| Formula | Symmetry | System | lab value | Functional | V/N [Å³ per atom] |
|---|---|---|---|---|---|
| CoSn2 | I4/mcm | - | volume 18.42 Å³/atom (diffraction) | GGA-PBEsol | 18 |
| intermetallic AlZn₃ | R3̄m, no. 166 | under biaxial strain of -1.5% in the (0001) plane | - | GGA-PBEsol | 15 |